First-principles data

| Compound | Space group | Case | Method | Remark | Result | experiment |
|---|---|---|---|---|---|---|
| monoclinic BiScS3 | P21/m | - | r²SCAN+rVV10 | - | shear modulus 20 GPa; Young's modulus 51 GPa | - |
| orthorhombic CaCo2Si3(100) surface | Cmcm | - | r2SCAN meta-GGA | on the CaSi side of (100), N next to Ca, H to Ca and Si | barrier to splitting adsorbed NH3 in r2SCAN 0.66 eV; transition-state energy for splitting NH3 in r2SCAN -0.156 eV | - |
| rhombohedral Ce2NdNi9 | R-3m | - | r2SCAN meta-GGA | - | shear modulus 50 GPa; Young's modulus 135 GPa | - |
| orthorhombic Sr4Ga3Ge(001) surface | Pmm2 | - | r2SCAN meta-GGA | on the second side of (001), N next to Sr, H to Ga and Sr | barrier to splitting adsorbed NH3 in r2SCAN 0.79 eV; barrier to splitting gaseous NH3 in r2SCAN 0.13 eV; energy of NH3's fragments side by side in r2SCAN -1.11 eV; transition-state energy for splitting NH3 in r2SCAN 0.129 eV | - |
| monoclinic ScGa7N8 | Cm | interstitial arsenic atom | the study of a defect (r²SCAN, against HSE06's band edges) | - | defect's formation energy in mid-gap, under the growth that favours it 7.25 eV; interstitial's formation energy in mid-gap, from its element 6.62 eV | - |
| monoclinic Tl3ErSe3(001) surface | P21/m | - | r2SCAN meta-GGA | 4f levels left out | ionization energy 4.5 eV | - |
| monoclinic Ni2GeSi | P21/m | neutral nickel vacancy, Ni-rich growth conditions | r2SCAN meta-GGA | - | formation energy 1.7 eV | - |
| 3C-silicon carbide | F-43m | - | r²SCANh | - | formation energy -0.3 eV/atom | formation enthalpy = -62.7 kJ/mol (3C, 298 K) |
| orthorhombic CaPbAl4O8 | Imm2 | neutral aluminum vacancy, Al-rich growth conditions | r2SCAN meta-GGA | - | formation energy 11.4 eV | - |
| tetragonal Ba2MgGe2O7(102) surface | P-421m | - | r2SCAN meta-GGA | - | surface energy 1.0 J/m2 | - |
| ZrNbC2 | R-3m | - | r²SCAN+rVV10 | - | bulk modulus 275 GPa | - |
| orthorhombic Mg2Zn | Cmcm | - | r2SCAN meta-GGA | - | energy of the cheapest swap of two unlike atoms 0.13 eV | - |
| orthorhombic Ba3Ti2O7 | Fmm2 | - | derived from HSE06, and from the study of self-trapping (r²SCAN, with the carrier's self-interaction removed), with any spin-orbit correction | - | calculated band gap, with any spin-orbit shift, less the depth of the self-trapped electron's level 2.88 eV | - |
| orthorhombic BaZnF4 (barium zinc fluoride) | Cmc21 | - | a hybrid's calculation of manganese's light (HSE06 ΔSCF on r²SCAN+U's structure, scaled to measurement) | relaxed in a higher quartet, so perhaps too high | energy of Mn²⁺'s emission 2.076 eV | - |
| V20PdSi4C7 | Cmm2 | (110) surface | r2SCAN meta-GGA | - | surface energy 2.5 J/m2 | - |
| Zr48IrSi15 | P1 | - | r2SCAN meta-GGA | - | bulk modulus 118 GPa | - |